DFT results

Ca2AlVO6 (Fm-3m) by N12 (remark: without LO-TO splitting) -> highest Γ-point phonon frequency 869 cm^-1
TlLi3I4 (Cmmm, orthorhombic) by PET-MAD-S 1.6+D3(BJ) (machine-learned potential) -> Γ-point frequency of the computational cell's topmost phonon branch 251.1 cm^-1
CsRbNa2S2 (P4mm) by DFT (PBEsol) -> static k value 9.2
Ir4NiCo (P4/mmm, tetragonal) by r2SCAN meta-GGA -> V/N 13.1 Å3/atom
InPS3Se (P1, triclinic), +3% [001] uniaxial strain by r2SCAN meta-GGA -> length of lattice vector a 5.758 Å, unit-cell parameter b 5.859 Å, unit cell dimension c 6.284 Å, density ρ 3.372 g/cm^3, nearest-neighbor distance averaged over all atoms 2.154 Å, shortest bond length from S to its first coordination sphere 2.047 Å
smithsonite (ZnCO3) (R-3c) by PET-MAD-S 1.6 (machine-learned potential) -> average κ_L at 300 K 4.678 W/mK, κ_lat ⊥ c at 300 K 4.518 W/mK, κ_L along the c axis at 300 K 5.000 W/mK, mean κ_lat of the monoisotopic crystal at T = 300 K 4.749 W/mK; vs experimental value: thermal conductivity 3.31 W/(m K) (polycrystal, 99% dense, 308 K, measured on a machined disk), thermal conductivity 3.43 W/(m K) (polycrystal, 97% dense, 308 K, steady state), thermal conductivity 2.56 W/(m K) (smithsonite, 298 K)
tungsten dinitride (P-6m2, hexagonal), (10-10)-plane biaxial strain: -1.2% by r2SCAN+SOC -> V/N 9.4 Å3/atom; vs experimental value: unstrained WN2 (R-3m): volume 13.18 Å³/atom (diffraction)
K2CaCl4 (C2/m), +2% biaxial strain in the (010) plane by EV93 -> average high-frequency dielectric constant 2.393, direction-averaged n(0) 1.547